Simulation summary

CaGa2 in Fd-3m | r²SCAN | volume: 20.4 Å³ per atom
A15 Nb3Rh, -1.5% uniaxial strain along [110] | PBE | volume: 17.1 Å³ per atom; vs experimental value: unstrained Nb3Rh (Pm-3n): volume 16.73 Å³/atom (diffraction)